Cu3Au-type TaIr₃, at a pressure of 2 GPa; PET-OMAD-S (machine-learned potential); mean atomic volume: 14.5 Å3/atom; vs experiment: TaIr3 (Pm-3m) at ambient pressure: volume 14.67 Å³/atom (diffraction)